Zr₂TiS₆ [P-31c]; HSE06 hybrid DFT; calculated band gap: 1.29 eV
Cs₂VF₂I₄ [I4/mmm]; GGA-PBEsol; magnetic moment: 0.11 μB per atom
BaO₆ [C2/c], +3.6% shear, axes [001] and [010]; BEEF-vdW; density of states within about 0.4 eV of the Fermi level: 0.711 states/eV per atom
Mo [Im-3m], -2.4% uniaxial strain along [001]; WC; density of states within about 0.2 eV of the Fermi level: 0.636 states/eV per atom; mean Fermi velocity: 7.876 10⁵ m/s
Ag₈Bi₂Sb [C2/m]; r2SCAN meta-GGA; density of states within about 0.4 eV of the Fermi level: 0.274 states/eV per atom
AuCuIn₂O₂Se₂ [P-4m2]; TM; density of states within about 0.2 eV of the Fermi level: 0.221 states/eV per atom
ScPb₂TaO₆ [P4/mmm], at a pressure of 4 GPa; vdW-DF-cx (remark: doubtful); electron effective mass: 0.43 electron masses
TaAu₃ [Pmmn]; GGA-PBEsol; density of states within about 0.2 eV of the Fermi level: 0.329 states/eV per atom; shear modulus (Hill average): 68.48 GPa; Young's modulus (Hill average): 185.0 GPa; Poisson's ratio (Hill average): 0.350; longitudinal speed of sound in a polycrystal: 3.962 km/s; transverse speed of sound in a polycrystal: 1.901 km/s
MgVF₆ [C2/m]; GGA-PBEsol; largest spin moment on one atom: 0.897 μB
As₃N₅ [C2/c], at a pressure of 5 GPa; r2SCAN meta-GGA; calculated band gap: 2.62 eV
LaInH₆ [R-3m]; HSE06 hybrid DFT (remark: without LO-TO splitting); highest zone-center phonon: 1531 cm⁻¹
Hf₂RuAl₃ [P6₃/mmc], [11-20] axis strained by +3.6%, remaining dimensions unchanged; GGA-PBEsol; calculated band gap: 0.00 eV
Sn4GeSe5 [I4]; PET-OMat-S (machine-learned potential); formation energy: -0.39 eV per atom
WRhPd₆ [P4/mmm]; HSE12; calculated band gap: 0.00 eV
Cs2PdTeO6 [P-3m1]; r²SCAN-L; formation energy: -1.24 eV per atom
K₂N₂Cl [C2/m], under uniaxial strain of +1.5% in the [100] direction; PET-OMAD-S (machine-learned potential); volume: 23.5 Å³ per atom
hexagonal La₂O₂S, under uniaxial strain of -1% in the [1-100] direction; GGA-PBEsol; energy relative to the unstrained cell: 0.782 meV/atom; uniaxial stress, positive in tension: -1.240 GPa
La₃PdNi₂ [P4/mmm]; MACE-MPA-0 (machine-learned potential); bulk modulus: 58 GPa
NbGeO₄ [Cmmm]; v2-sregTM; density of states within about 0.2 eV of the Fermi level: 0.251 states/eV per atom
3R-GaSe, under uniaxial strain of +0.5% in the [11-20] direction; SevenNet-l3i5+D3(BJ) (machine-learned potential); volume: 24.6 Å³ per atom; vs lab value: unstrained GaSe (P63/mmc): volume 24.13 Å³/atom (diffraction)
ordered Sn₀.₂Ge₀.₈Te [Cm], under uniaxial strain of +1% in the [100] direction; GGA-PBEsol; longest distance from Te to its first shell of neighbours: 3.240 Å; mean transverse strain: -0.207 %
Ta₆AlGaP [P-6], with the lattice vectors of Zr₆AlGaP; HSEsol; calculated band gap: 0.00 eV
La₄Ni₆Au₂SiGe₇ [I-42m], under biaxial strain of +1% in the (001) plane; GGA-PBEsol; density of states within about 0.4 eV of the Fermi level: 0.565 states/eV per atom; energy relative to the unstrained cell: 1.612 meV/atom; mean in-plane stress, positive in tension: 1.552 GPa
Mg₄ZnSSe₄ [P1], under uniaxial strain of -1% in the [001] direction; GGA-PBEsol; electron effective mass: 0.18 electron masses
Cd₄MgHgSe₄Te₂ [Pmm2], at a pressure of 3 GPa; HSE06 hybrid DFT; calculated band gap: 1.26 eV
Ag₇Tl [Fm-3m]; HSE06 hybrid DFT; calculated band gap: 0.00 eV
SnMn2F6 [P-31m]; r2SCAN meta-GGA; hole mass (harmonic mean over directions): 2.563 m_e; largest spin moment on one atom: 4.608 μB
corundum-type Mg₄Ta₂O₉, under biaxial strain of -1% in the (11-20) plane; SevenNet-l3i5 (machine-learned potential); volume: 11.0 Å³ per atom; vs lab value: unstrained Mg4Ta2O9 (P-3c1): volume 10.82 Å³/atom (diffraction)
Y₃Hg₄Al₂ [C2/m]; PET-OMat-S (machine-learned potential); shear modulus (Hill average): 38.39 GPa; Young's modulus (Hill average): 96.85 GPa; Poisson's ratio (Hill average): 0.261; longitudinal speed of sound in a polycrystal: 3.658 km/s; transverse speed of sound in a polycrystal: 2.080 km/s; elastic Debye temperature: 240.8 K
Ta₄NiCu₃Al₄ [Amm2], at a pressure of 10 GPa; r2SCAN meta-GGA; lattice constant a: 7.893 Å; lattice constant b: 4.945 Å; lattice constant c: 8.353 Å; density: 11.01 g/cm³; mean distance to the nearest neighbour: 2.506 Å; mean distance from the Ni site to its 12 nearest neighbours: 2.623 Å
AgCdAlTe3 [Cm], +1.6% biaxial strain in the (001) plane; HSE06 hybrid DFT; calculated smallest direct gap: 1.256 eV; energy relative to the unstrained cell: 2.924 meV/atom; mean in-plane stress, positive in tension: 0.905 GPa
Cd₃S₂Se [P6₃mc], at a pressure of 2 GPa; G0W0+BSE; median energy of the optical transitions: 4.885 eV